Computed values

PBEsol+DMFT predicts that tetragonal Nb4NiAs (P4/mcc, no. 124) has a largest long-lived d-shell local moment in the paramagnetic state of 0.113 μ_B and a maximum instantaneous local moment of a d shell of 1.749 μ_B. PET-MAD-S 1.6 (machine-learned potential) predicts that the (100) surface plane of tetragonal Cu3Ge (I4/mmm, no. 139) (11.0 Å thick film) has a surface energy γ of 1.3 J/m2. DFT-PBEsol gives tetragonal Ca4Mg (I4/m, no. 87) an atomic volume of 37 A^3/atom. LC-ωPBE gives neutral antisite N on the Ga sublattice in tetragonal ordered Ga0.4Al0.6N (I-4m2, no. 119) (calculated in a cell of 50 atoms) a calculated width of the largest electronic gap close to EF of 6.142 eV and a calculated gap between the highest occupied and lowest unoccupied levels of 6.142 eV. In experiments on Ga0.4Al0.6N (alloy, P63mc), the band gap is 5.0 eV (film, 10 K, band-edge photoluminescence peak).